Simulation summary

compound & space group & method & result & experimental value \\
\hline
orthorhombic Pt-Cd compound PtCd$_{2}$ & Cmcm & DFT-r2SCAN & volumetric mass density 12.87 g/cm3; nearest-neighbor distance averaged over all atoms 2.847 Å; lattice constant a 8.789 Å; b lattice parameter 5.089 Å; c-axis lattice parameter 4.845 Å; mean Cd-site bond distance (CN = 12) 2.953 Å & - \\
monoclinic yttrium thallium bismuth selenide (YTl$_{2}$BiSe$_{4}$) & P2/m & DFT-r2SCAN & volumetric mass density 7.139 g/cm3; nearest-neighbor distance averaged over all atoms 3.003 Å; lattice constant a 7.341 Å; b lattice parameter 4.218 Å; c-axis lattice parameter 8.056 Å; β (conventional cell) 107.6 ° & - \\
NaNbO2 & P63/mmc & DFT-PBEsol & volumetric mass density 5.674 g/cm3; nearest-neighbor distance averaged over all atoms 2.184 Å; lattice constant a 2.946 Å; c-axis lattice parameter 11.51 Å; average distance between Na and its 6 nearest neighbours 2.325 Å & a = 2.955, c = 11.647 Å (diffraction) \\
tetragonal KNa$_{2}$PO$_{4}$ & I$\bar{4}$2m & DFT-r2SCAN & volumetric mass density 2.702 g/cm3; nearest-neighbor distance averaged over all atoms 1.890 Å; lattice constant a 5.585 Å; c-axis lattice parameter 7.095 Å; mean K-site bond distance (CN = 4) 2.814 Å & - \\
hexagonal lanthanum copper silicide (LaCuSi) & P$\bar{6}$m2 & DFT-r2SCAN & volumetric mass density 5.956 g/cm3; nearest-neighbor distance averaged over all atoms 2.678 Å; lattice constant a 4.172 Å; c-axis lattice parameter 4.264 Å; mean Cu-site bond distance (CN = 3) 2.409 Å & - \\
orthorhombic lithium bismuth antimonide (Li$_{9}$BiSb$_{2}$) & Immm & DFT-PBEsol & volumetric mass density 4.072 g/cm3; nearest-neighbor distance averaged over all atoms 2.817 Å; lattice constant a 4.628 Å; b lattice parameter 6.538 Å; c-axis lattice parameter 13.88 Å; average distance between Sb and its 8 nearest neighbours 2.818 Å & - \\
SrAl2O4 & P6322 & DFT-HSE06 & volumetric mass density 3.480 g/cm3; nearest-neighbor distance averaged over all atoms 1.883 Å; lattice constant a 5.107 Å; c-axis lattice parameter 8.685 Å; mean Sr-site bond distance (CN = 9) 2.833 Å & a = 5.13, c = 8.44 Å \\
ilmenite-type SnZnO$_{3}$ & - & DFT-PBEsol & volumetric mass density 6.729 g/cm3; nearest-neighbor distance averaged over all atoms 2.033 Å; lattice constant a 5.315 Å; c-axis lattice parameter 14.04 Å; mean Sn-site bond distance (CN = 6) 2.089 Å & a = 5.284, c = 14.091 Å (ilmenite, powder X-ray diffraction) \\
monoclinic Pd-Ag-Au-Sn compound Pd$_{6}$AgAu$_{3}$Sn$_{2}$ & Cm & DFT-r2SCAN & volumetric mass density 13.14 g/cm3; nearest-neighbor distance averaged over all atoms 2.778 Å; lattice constant a 8.478 Å; b lattice parameter 7.616 Å; c-axis lattice parameter 6.514 Å; β (conventional cell) 108.9 ° & - \\
trigonal Ti-Rh-Al compound Ti$_{2}$RhAl$_{3}$ & P3m1 & DFT-r2SCAN & volumetric mass density 4.883 g/cm3; nearest-neighbor distance averaged over all atoms 2.675 Å; lattice constant a 2.898 Å; c-axis lattice parameter 13.07 Å; mean Rh-site bond distance (CN = 12) 2.725 Å & - \\
orthorhombic W$_{2}$VCN$_{2}$ & Amm2 & DFT-r2SCAN & volumetric mass density 13.01 g/cm3; nearest-neighbor distance averaged over all atoms 2.142 Å; lattice constant a 2.786 Å; b lattice parameter 2.856 Å; c-axis lattice parameter 14.71 Å; mean V-site bond distance (CN = 6) 2.140 Å & - \\
tetragonal Zn$_{4}$PbSSe$_{4}$ & I$\bar{4}$m2 & DFT-HSE06 & volumetric mass density 5.393 g/cm3; nearest-neighbor distance averaged over all atoms 2.496 Å; lattice constant a 4.073 Å; c-axis lattice parameter 30.32 Å; mean Pb-site bond distance (CN = 4) 2.927 Å & - \\